DFT results

Q: What does RPA@r²SCAN give for tetragonal CuPd2Pt (space group P4/mmm)?
A: The enthalpy of formation is -0.10 eV/atom.

Q: What does PBEsol+SOC give for tetragonal Rh5Ir3 (space group P4/mmm)?
A: The density of electronic states g(E) within roughly 0.2 eV on either side of the Fermi level is 1.146 states/eV per atom.

Task: estimate the DFT (r2SCAN) result for monoclinic InAg6Ni3Sb (space group Cm) (uniaxial strain ∥ [010]: +0.5%).
Answer: mean atomic volume 16.2 Å³ per atom

Q: What does DFT (r2SCAN) give for Ga2Al4P5As (space group Cm)?
A: The computed minimum direct band gap is 1.978 eV.

Task: estimate the DFT (r2SCAN) result for monoclinic Ti5Ge2Si3 (space group P2/m) (4.5 GPa).
Answer: a-axis lattice constant 6.689 Å, unit-cell edge length b 2.752 Å, cell parameter along the c axis 8.094 Å, mass per unit volume 5.397 g/cm3, avg. NN distance rNN 2.684 Å and minimum first-shell distance around Ge 2.708 Å

Task: estimate the PET-OMat-S (machine-learned potential) result for FeIrN4 (space group P21212).
Answer: enthalpy of formation 0.23 eV/atom

Task: estimate the hybrid DFT (HSE06) result for cubic Ir6Y2B (space group Fm-3m) (+2% biaxial (001) strain at constant perpendicular cell length).
Answer: density of electronic states g(E) within roughly 0.2 eV on either side of the Fermi level 0.351 states/eV per atom, energy relative to the unstrained structure 20.35 meV atom⁻¹ and mean in-plane stress σ∥ (positive = tensile) 10.21 GPa

Q: What does optB86b-vdW give for LaGaH6 (space group R-3m)?
A: The computed band-gap energy is 0.00 eV.

Q: What does PET-OMAD-S+D3(BJ) (machine-learned potential) give for monoclinic C6H4BCl3N2Se (space group C2/m) (3 GPa)?
A: The wavenumber of the lowest-lying optical phonon at the Brillouin zone centre (negative if imaginary) is 80.02 cm^-1.

Task: estimate the r²SCAN+D3(BJ) result for triclinic C6H12N4O8Ge (space group P-1).
Answer: wavenumber of the lowest-lying optical phonon at the Brillouin zone centre (negative if imaginary) 28.37 cm^-1, average electronic part of the relative permittivity 2.507 and directionally averaged long-wavelength refractive index 1.583

Q: What does DFT (PBEsol) give for triclinic Ga3ZnAsTe4 (space group P1)?
A: The enthalpy of formation is -0.31 eV/atom.

Task: estimate the hybrid DFT (HSE06) result for monoclinic Al4CoNb2 (space group Cm) (collinear AFM, moments changing sign from one (001) plane to the next) (remark: doubtful: it includes the strain energy of another functional's geometry).
Answer: total energy with respect to the ferromagnetically initialised solution -1.48 meV per Co atom

Task: estimate the DFT (PBEsol) result for ZnSiP2 (space group Pna21) (+0.75% uniaxial strain along [100]).
Answer: median optical excitation energy 4.277 eV, energy relative to the unstrained structure 0.448 meV atom⁻¹ and applied uniaxial stress (σ > 0 for tension) 1.092 GPa

Q: What does SevenNet-0 (machine-learned potential) give for Pd3Ni2AgIn2 (space group R3m)?
A: The mean atomic volume is 16.1 Å³ per atom.

Q: What does DFT (r2SCAN) give for monoclinic La5Si2O12 (space group C2/m)?
A: The enthalpy of formation is -3.31 eV/atom.

Task: estimate the DFT (LDA) result for tetragonal CoRu3MoTi3 (space group P4mm) ((100)-plane biaxial strain: +3%).
Answer: total magnetic moment per atom 0.14 Bohr magnetons per atom

Q: What does DFT (r2SCAN) give for rhombohedral Be2Mg3Se3Te2 (space group R3m) (4 GPa)?
A: The a-axis lattice constant is 3.774 Å, the cell parameter along the c axis is 46.88 Å, the mass per unit volume is 5.023 g/cm3, the avg. NN distance rNN is 2.630 Å and the ⟨dNN⟩ (Mg site, 6-fold coordination) is 2.759 Å.

Task: estimate the GAM result for triple perovskite barium cobalt niobate.
Answer: density of electronic states g(E) within roughly 0.4 eV on either side of the Fermi level 0.231 states/eV per atom, spin polarization near EF -99.99 % and maximum site-projected spin moment 2.625 μB
When it is measured, the ordered moment is 0.97 μB (for Co, 0.24 K, neutron powder diffraction).

Task: estimate the hybrid DFT (HSE06) result for tetragonal ZnBaSb2 (space group P4/nmm) ((001)-plane biaxial strain: +2.4%).
Answer: energy relative to the unstrained structure 9.929 meV atom⁻¹ and mean in-plane stress σ∥ (positive = tensile) 2.066 GPa

Task: estimate the MACE-MPA-0 (machine-learned potential) result for orthorhombic NiCoIrV (space group Pmmm).
Answer: enthalpy of formation -0.31 eV/atom

Task: estimate the DFT (PBEsol) result for monoclinic TiSi3O8 (space group P2/m) ((001)-plane biaxial strain: +1.5%).
Answer: hole effective mass (harmonic mean over directions) 1.500 m_e, energy relative to the unstrained structure 5.611 meV atom⁻¹ and mean in-plane stress σ∥ (positive = tensile) 7.144 GPa

Q: What does r²SCAN+D3(BJ) give for tetragonal C4H12F2CuN20 (space group P4nc)?
A: The bulk modulus B0 is 29 GPa.

Task: estimate the r²SCAN+D3(BJ) result for monoclinic Ga3InTe2Se2 (space group Cm) (uniaxial strain ∥ [010]: -1%).
Answer: computed minimum direct band gap 0.639 eV

Q: What does HISS give for monoclinic Pb3GeSe4 (space group Pm) (ordered P1 structure)?
A: The computed band-gap energy is 0.72 eV.